Simulation summary

SrZn2As2 (I4/mmm) by BEEF-vdW → average volume per atom 22.7 Å3/atom
TiTaCr$_{4}$ (F$\bar{4}$3m, cubic) by SCAN+rVV10 → average volume per atom 13.1 Å3/atom
Sn$_{4}$PbGeS$_{2}$Te$_{4}$ (Cm, monoclinic) by N12 → average volume per atom 29.4 Å3/atom
NbLiCu$_{4}$ (F$\bar{4}$3m, cubic) by PET-OMat-S (machine-learned potential) → average volume per atom 13.4 Å3/atom
In$_{2}$Al$_{5}$As$_{4}$Bi$_{3}$ (R3m, rhombohedral) by DFT-HSE06 → average volume per atom 28.2 Å3/atom
CdGaAlSSe$_{3}$ (P1, triclinic), +1% (001) biaxial strain by DFT-r2SCAN → average volume per atom 25.5 Å3/atom
rhombohedral Mo2 S1 Se1 Te2 (No. 160), (0001) biaxial strain, ε = +2.4% by DFT (LDA) → average volume per atom 21.7 Å3/atom
Ga$_{4}$AlN$_{2}$As$_{3}$ (R3m, rhombohedral) by PET-OMAD-S (machine-learned potential) → average volume per atom 17.6 Å3/atom
Nb$_{2}$C (P4$_{2}$/mnm, tetragonal) by DFT-PBEsol → average volume per atom 14.0 Å3/atom
In$_{2}$Al$_{2}$NP$_{3}$ (Pmm2, orthorhombic), uniaxial strain ∥ [010]: -1.5% by GFN1-xTB (tight binding) → average volume per atom 21.0 Å3/atom
Cs$_{2}$AuAs (Cmcm, orthorhombic), at 6 gigapascals by DFT-r2SCAN → average volume per atom 30.1 Å3/atom
potassium gold chloride KAuCl₂ (C2/m, no. 12) by DFT-r2SCAN → average volume per atom 37.7 Å3/atom
SiC (Amm2, orthorhombic) by DFT-PBEsol → average volume per atom 10.6 Å3/atom [experimental value: SiC (R3m): volume 10.33 Å³/atom (diffraction)]
HfRu$_{2}$Ge (Fm$\bar{3}$m, cubic) by optB88-vdW → average volume per atom 15.4 Å3/atom
Mg$_{4}$Ga$_{4}$P$_{3}$N (I4mm, tetragonal) by DFT-PBEsol → average volume per atom 17.5 Å3/atom
HfZrSe2Te2 (P2/m) by r2SCAN+D3(BJ) → average volume per atom 28.3 Å3/atom
zinc-blende CdSe (F-43m) by PET-MAD-S 1.6 (machine-learned potential) → average volume per atom 28.9 Å3/atom [experimental value: CdSe (P63mc): volume 28.05 Å³/atom (diffraction)]
BaAgSb (P-6m2) by DFT-r2SCAN → average volume per atom 32.1 Å3/atom [experimental value: BaAgSb (P63/mmc): volume 30.99 Å³/atom (diffraction)]
HgGaBr$_{4}$ (P$\bar{1}$, triclinic) by r2SCAN+D3(BJ) → average volume per atom 31.3 Å3/atom
BaVBiO$_{6}$ (P312, trigonal) by MS1 → average volume per atom 16.0 Å3/atom
VS$_{2}$ (R3m, rhombohedral), uniaxial strain ∥ [1$\bar{1}$00]: -3.6% by r2SCAN+D3(BJ) → average volume per atom 17.0 Å3/atom
PtAu$_{4}$ (I4/m, tetragonal), -0.75% (100) biaxial strain by DFT-r2SCAN → average volume per atom 17.0 Å3/atom
Zn$_{4}$SSe$_{3}$ (P3m1, trigonal) by PET-OMAD-S (machine-learned potential) → average volume per atom 21.6 Å3/atom
zinc-blende AlP, -2.4% (111) biaxial strain by SevenNet-l3i5 (machine-learned potential) → average volume per atom 20.1 Å3/atom